Calculated properties

Formula, Symmetry, Method, Cell volume per atom [Å³/atom], expt.
B2 RhGa, Pm-3m, AM05, 13.4, volume = 13.55 Å³/atom (diffraction)